First-principles data

At the r2SCAN level, alpha-MoSi2 shows an elastic stiffness constant C12 of 114 GPa and an elastic stiffness constant C13 of 93.3 GPa. In the lab, it shows a C12 of 104.2 GPa and a C13 of 87.5 GPa (C11b, single crystal, 0 K values).